[PBE+U] Sr7Ni2MnO12 (C2): E_form = -2.4 eV atom⁻¹
[DFT-r2SCAN] Sn2SiGe3 (P3m1), +1.5% biaxial strain in the (0001) plane: E_strain = 4.968 meV atom⁻¹, mean in-plane stress σ_∥ (positive = tensile) = 2.131 GPa
[DFT-PBEsol] MnHfCaSrO6 (Pmmm): volume per atom = 12 Å³/atom
[DFT-r2SCAN] Sn3Ge2Pb9 (R3m): electronic DOS in a window of about ±0.4 eV centered on the Fermi energy = 0.263 states/eV per atom
[DFT-PBEsol] zincblende MnN (remark: without LO-TO splitting): maximum zone-center phonon frequency (no LO-TO splitting) = 515 cm⁻¹
[LAK] NiMgF4 (Cmmm): maximum local spin moment = 1.785 μ_B
[PET-OMAD-S (machine-learned potential)] ordered Sc0.6Al0.4N (C2/m): E_form = -1.7 eV atom⁻¹
[HSE06@PBE] CdZn3S2SeTe (Cm), under biaxial strain of +0.5% in the (001) plane: calculated direct band gap = 1.262 eV
[DFT-PBE] rocksalt TaC (Fm-3m): electronic DOS in a window of about ±0.2 eV centered on the Fermi energy = 0.323 states/eV per atom, average electron speed at the Fermi level = 9.428 10⁵ m/s
[DFT (LDA)] Sn4Pt (Ccce), -3.6% biaxial (001) strain at constant perpendicular cell length: electronic DOS in a window of about ±0.2 eV centered on the Fermi energy = 0.276 states/eV per atom, E_strain = 41.24 meV atom⁻¹, mean in-plane stress σ_∥ (positive = tensile) = -8.505 GPa
[DFT-PBEsol] ordered PbS0.5Se0.5, two-dimensional crystal, under an in-plane biaxial strain of -1.5% (remark: doubtful): largest Pb–ligand distance in the first coordination shell = 2.963 Å
[DFT-PBE] Ti (Fm-3m), under biaxial strain of +3% in the (110) plane: electronic DOS in a window of about ±0.2 eV centered on the Fermi energy = 1.797 states/eV per atom, average electron speed at the Fermi level = 3.197 10⁵ m/s, E_strain = 14.53 meV atom⁻¹, mean in-plane stress σ_∥ (positive = tensile) = 5.133 GPa
[DFT-PBEsol] Al3Mn6ZrAs3 (P-6m2), under biaxial strain of +4.5% in the (0001) plane: net magnetic moment μ = 0.9 μB per atom
[DFT (LDA)] Al2FeF9 (P-3m1), under biaxial strain of +2% in the (0001) plane: maximum local spin moment = 4.314 μ_B
[LDA (VWN)] Ni2PtSi6 (I4/mmm), at 4.5 GPa: calculated energy gap = 0.0 eV
[PBE+D3(BJ)] PtVTe4 (P2/m), +4.5% shear deformation between [100] and [010]: mean nearest-neighbour (NN) spacing = 2.686 Å, shortest center-to-vertex distance in the V coordination polyhedron = 2.691 Å, largest V–ligand distance in the first coordination shell = 2.730 Å
[MS2] rock-salt NaCl (Fm-3m), +2% uniaxial strain along [001]: E_strain = 0.847 meV atom⁻¹, stress along the uniaxial loading direction (positive for tension) = 0.991 GPa
[rVV10] Pt3SnS4Se4 (P2/m): E_form = -0.4 eV atom⁻¹
[PBEsol+U] delafossite CuGaO2 (R-3m): volume per atom = 11 Å³/atom [experiment: volume 11.32 Å³/atom (diffraction)]
[DFT-PBE] Al2PAs (R3m), +1.2% biaxial strain in the (0001) plane: volume per atom = 23 Å³/atom
[WC] ordered Ir2Si0.5Ge0.5 (P-6m2): electronic DOS in a window of about ±0.2 eV centered on the Fermi energy = 0.485 states/eV per atom
[HSE06@PBE] MoWSeS2Te, two-dimensional crystal, uniaxial strain ε_xx = +0.8%, x ∥ shortest lattice vector: calculated direct band gap = 2.192 eV
[DFT-PBEsol] Hf2SC MAX phase: electronic DOS in a window of about ±0.2 eV centered on the Fermi energy = 0.172 states/eV per atom
[DFT-PBE] YNaF4 (R-3m) (remark: doubtful): frequency of the lowest Γ-point optical mode (negative values denote imaginary frequencies) = 95.20 cm⁻¹
[SCAN] AlTi (P-6m2): electronic DOS in a window of about ±0.2 eV centered on the Fermi energy = 0.856 states/eV per atom, average electron speed at the Fermi level = 3.688 10⁵ m/s, spin polarisation of the electronic states near the Fermi level = -30.15 %, maximum local spin moment = 0.320 μ_B
[DFT-PBEsol] SnCsBrI2 perovskite (P4/mmm) (remark: doubtful: the gap is so narrow that the bands may be crossed or inverted): calculated direct band gap = 0.117 eV [experiment: SnCsBrI2 (alloy, Pm-3m): band gap 1.41 eV (film, 295 K, diffuse reflectance)]
[DFT-PBEsol] CuMnO2 (C2/m), +0.75% uniaxial strain along [010]: maximum local spin moment = 3.215 μ_B, E_strain = 0.296 meV atom⁻¹ [experiment: unstrained CuMnO2 (C2/m): ordered moment 3.03 μB (for Mn, 4 K, neutron powder diffraction)]
[DFT-PBEsol] Ga3In2PAs4 (R3m), at 4 GPa: volume per atom = 23 Å³/atom
[GW (G₀W₀@PBEsol)] cubic TiBaO3, ε = +4.5% along [001], all other strain components zero: calculated energy gap = 3.0 eV [experiment: unstrained TiBaO3 (Pm-3m): band gap 3.41 eV (thermal gap from high-temperature equilibrium conductivity (above 600 C), conductivity minimum vs PO2)]
[rev-vdW-DF2] MoReSn2S8 (Pmm2), +1% uniaxial strain along [001]: cell parameter a = 3.311 Å, lattice parameter b = 11.93 Å, unit-cell parameter c = 6.330 Å, mass density = 5.153 g cm⁻³, mean nearest-neighbour (NN) spacing = 2.446 Å, shortest center-to-vertex distance in the Re coordination polyhedron = 2.387 Å
[DFT (LDA)] CdTe: shear modulus (VRH average) = 15.01 GPa, Hill-averaged Young's modulus = 40.63 GPa, C11 = 58.27 GPa, C12 = 40.01 GPa, C44 = 20.96 GPa [experiment: shear modulus 14.2 GPa, Young's modulus 37 GPa (zincblende), C11 53.6 GPa (300 K), C12 36.5 GPa (cubic, single crystal, 300 K, ultrasonic or resonance frequency), C44 20.2 GPa (at room temperature, on a single crystal)]
[DFT-PBE] GaAl2Cr6MgAs3 (P-6m2), +1% biaxial (0001) strain at constant perpendicular cell length: calculated energy gap = 0.0 eV